Calculated properties

| Compound | Symmetry | System | Functional | Remark | Result | measured |
|---|---|---|---|---|---|---|
| Rb3KH2F2 | No. 139 | neutral missing Rb atom (VRb) (next to 4 F and 2 H), 32-atom cell | r2SCAN meta-GGA | doubtful: the moment doesn't fit the electron count, so bands are partly filled on this k-mesh | total magnetization of the cell 0.852 μ_B; max. atomic spin moment ms 0.175 μ_B | - |
| Zr2S2SeTe | - | neutral missing S atom (VS) (site 1 of 2) in a sheet, 36-atom cell | BLYP | - | vacuum work function 4.43 eV | - |
| norsethite BaMgC2O6 | No. 166 | (11-20)-oriented surface, 10.2 Å film | HSE06@PBE | - | ionization potential 7.87 eV | - |
| A-type Y2O3 | No. 164 | (0001)-oriented surface, 11.8 Å film | DFT-LDA | - | surface energy per unit area 1.12 J/m^2 | Y2O3 (cubic, Ia-3): mean surface energy = 1.66 J/m² (surface enthalpy) |
| cubic NbC | - | (001)-oriented surface, 17.9 Å film | PW91 | - | theoretical band gap Eg 0.00 eV | bulk NbC (Fm-3m): band gap = 0 eV (a metal, no gap) |
| indium selenide InSe | - | In-site Si (SiIn) in a sheet, 1 in 18 | PBE+D3 | - | theoretical largest eigenvalue gap in the neighborhood of the Fermi level 1.245 eV; theoretical energy gap between occupied and unoccupied states 0.000 eV | - |
| Li-Mg compound LiMg7 | No. 187 | Mg-site Cd (CdMg) (site 3 of 3), under +0.5% of biaxial strain in the (0001) plane, 1 in 21 | DFT (PBEsol) | - | electronic density of states near the Fermi level (within about 0.4 eV) 0.376 states/eV per atom | - |
| hcp Re | P63/mmc | (11-20) surface, 9.7 Å film | rVV10 | doubtful: it includes the strain energy of another functional's geometry | surface energy per unit area 3.43 J/m^2 | - |